First-principles data

Sc5Ge3 (P63/mcm), +3% biaxial strain in the (0001) plane
functional: PET-OMAD-S (machine-learned potential)
V/N: 20.4 A^3/atom

LaAlTiO5 (C2/c), -1.5% biaxial strain in the (001) plane
functional: hybrid DFT (HSE06)
V/N: 12.2 A^3/atom

hexagonal boron nitride
functional: SCAN
calculated minimum vertical band gap: 4.053 eV
experiment: BN (hexagonal (h-BN), P63/mmc): smallest direct gap = 6.45 eV (film, doped, 300 K, photocurrent excitation spectroscopy)

tetragonal intermetallic HfMnPt$_{2}$ (P4/mmm)
functional: DFT (PBEsol)
calculated band gap: 0.00 eV

orthorhombic Hg$_{2}$Mg$_{2}$S$_{3}$Se (Cmm2)
functional: hybrid DFT (HSE06)
calculated minimum vertical band gap: 1.861 eV
hole effective mass (harmonic mean over directions): 0.406 m₀

Hg2Mg2S3Te (P4mm)
functional: hybrid DFT (HSE06)
remark: doubtful: it includes the strain energy of another functional's geometry
formation energy per atom: -0.69 eV atom⁻¹

triclinic C$_{4}$H$_{8}$N$_{10}$O$_{8}$ (P-1)
functional: PET-OMAD-S+D3(BJ) (machine-learned potential)
V/N: 9.7 A^3/atom
experiment: volume = 9.79 Å³/atom (296 K, diffraction)

trigonal Al$_{2}$Zn$_{2}$S$_{2}$Se$_{3}$ (P-3m1)
functional: rev-vdW-DF2
stiffness matrix element C33: 57.77 GPa
stiffness matrix element C44: 13.11 GPa
Hill-averaged Poisson ratio: 0.273

orthorhombic intermetallic Mn$_{3}$Fe$_{3}$PdNi (Cmcm)
functional: DFT (r2SCAN)
remark: doubtful: it includes the strain energy of another functional's geometry
relative energy vs. C2/m ordering: -18.70 meV/atom

monoclinic beryllium mercury selenide Be$_{2}$HgSe$_{3}$ (Cc)
functional: PET-OMAD-S+D3(BJ) (machine-learned potential)
formation energy per atom: -0.53 eV atom⁻¹

tetragonal scandium silver copper fluoride ScAgCu$_{2}$F$_{8}$ (I-4)
functional: DFT (r2SCAN)
largest single-site spin moment (m$_{max}$): 0.767 Bohr magnetons

tetragonal intermetallic Ti$_{5}$Pd (P4/mmm), +0.8% strain applied along the [001] axis
functional: EAM (force field)
V/N: 17.5 A^3/atom

tetragonal intermetallic PtAg$_{3}$ (I4/mmm), in the PtZn$_{3}$ lattice
functional: DFT (r2SCAN)
average nearest-neighbor distance: 2.645 Å
mean Ag-site bond distance (CN = 12): 2.703 Å

tetragonal intermetallic Nb$_{2}$CoIrNi$_{8}$ (P-4m2), -1.6% strain applied along the [100] axis
functional: DFT (PBEsol)
DOS near E$_{F}$ (about ±0.4 eV): 1.083 states/eV per atom
DOS spin polarization near E$_{F}$: -26.81 %
largest single-site spin moment (m$_{max}$): 1.427 Bohr magnetons
energy relative to the unstrained structure: 3.281 meV/atom
tension-positive uniaxial stress: -5.492 GPa

hexagonal rubidium potassium sodium arsenide Rb$_{4}$KNaAs$_{2}$ (P-6m2)
functional: DFT (PBEsol)
V/N: 37.4 A^3/atom

InGa2AlP4 (P-42m)
functional: hybrid DFT (HSE06)
remark: doubtful: it includes the strain energy of another functional's geometry
formation energy per atom: -0.50 eV atom⁻¹

triclinic cadmium magnesium zinc oxide CdMgZn$_{3}$O$_{5}$ (P1), uniaxial ε_[010] = +2.4%, ε$_{⊥}$ = 0
functional: DFT (r2SCAN)
energy relative to the unstrained structure: 4.363 meV/atom
tension-positive uniaxial stress: 4.679 GPa

trigonal TiZr$_{2}$S$_{4}$Se$_{2}$ (P3m1)
functional: DFT (LDA)
V/N: 20.4 A^3/atom

La2CoPt3Ge4 (P-4m2), spins alternating (001) planes
functional: DFT (r2SCAN)
DOS near E$_{F}$ (about ±0.4 eV): 0.469 states/eV per atom
largest single-site spin moment (m$_{max}$): 1.362 Bohr magnetons

trigonal Ge$_{3}$S$_{2}$Te$_{4}$ (P3m1), under an applied pressure of 3 GPa
functional: DFT (PBEsol)
DOS near E$_{F}$ (about ±0.2 eV): 0.602 states/eV per atom

orthorhombic intermetallic La$_{4}$Ir$_{3}$Cu (Pmm2)
functional: optB88-vdW
remark: doubtful: it includes the strain energy of another functional's geometry
formation energy per atom: -0.66 eV atom⁻¹

BaSrRhH5 (Imm2), -2.4% uniaxial strain along [100]
functional: PBEsol+DMFT
largest long-lived d-shell local moment in the paramagnetic state: 0.000 Bohr magnetons
largest instantaneous d-shell magnetic moment: 1.018 Bohr magnetons

MoSeTe (C2/m)
functional: DFT (LDA)
remark: doubtful: it includes the strain energy of another functional's geometry
E − E(P1): -54.14 meV/atom

Zr2CoAs2 (P63/mmc)
functional: DFT (PBEsol)
bulk elastic modulus: 151 GPa

L21 SnCo$_{2}$Ti
functional: DFT (PBEsol)
a-axis length: 6.005 Å
theoretical density: 8.723 g cm⁻³
average nearest-neighbor distance: 2.600 Å
experiment: a = 6.076 Å, density = 8.49 g/cm³ (AlCu2Mn type, X-ray density)

W2V2STe7 (P3m1), +1% biaxial strain in the (0001) plane
functional: rev-vdW-DF2
DOS near E$_{F}$ (about ±0.4 eV): 0.386 states/eV per atom
DOS spin polarization near E$_{F}$: -9.03 %
largest single-site spin moment (m$_{max}$): 0.862 Bohr magnetons
energy relative to the unstrained structure: 1.995 meV/atom
average in-plane stress (tensile positive): 1.411 GPa

orthorhombic CdCu$_{2}$SiSe$_{4}$ (Ama2)
functional: DFT (r2SCAN)
DOS near E$_{F}$ (about ±0.4 eV): 0.339 states/eV per atom

orthorhombic Zr$_{2}$N$_{2}$Te (Immm)
functional: DFT (PBEsol)
V/N: 19.1 A^3/atom

tetragonal ordered GaAs$_{0.4}$Sb$_{0.6}$ (I-4m2)
functional: DFT (PBEsol)
V/N: 26.1 A^3/atom

NbSnSe4, sheet, +1% biaxial strain in its plane
functional: PET-OMat-S (machine-learned potential)
energy relative to the unstrained structure: 1.650 meV/atom
average in-plane stress (tensile positive): 0.604 N/m

hexagonal AlB$_{5}$N$_{4}$P$_{2}$ (P-6m2)
functional: rVV10
conduction-band effective mass: 0.42 m₀

orthorhombic intermetallic Zr$_{3}$Co$_{3}$Zn$_{2}$Hg (Ama2), Pm site ordering, fraction of unlike pairs = 67%
functional: PBEsol+DMFT
largest long-lived d-shell local moment in the paramagnetic state: 0.360 Bohr magnetons
largest instantaneous d-shell magnetic moment: 1.438 Bohr magnetons
m*/m$_{band}$: 1.345